Calculated properties

| Formula | Space group | System | Method | Average volume per atom [Å³/atom] | lab value |
|---|---|---|---|---|---|
| Ti3Fe2Zn | P4/mmm, no. 123 | at 7.5 GPa | SevenNet-l3i5 (machine-learned potential) | 13.1 | - |
| Al5P4As | Imm2, no. 44 | at 4 GPa | GFN1-xTB (tight binding) | 20.4 | - |
| ZrSn2Se6 | C2/m, no. 12 | - | r2SCAN+D3(BJ)-ATM+SOC | 26.5 | - |
| inverse perovskite Ca3SnO | - | +0.75% (110) biaxial strain | optPBE-vdW | 22.9 | unstrained Ca3SnO (Pm-3m): volume 22.59 Å³/atom (diffraction) |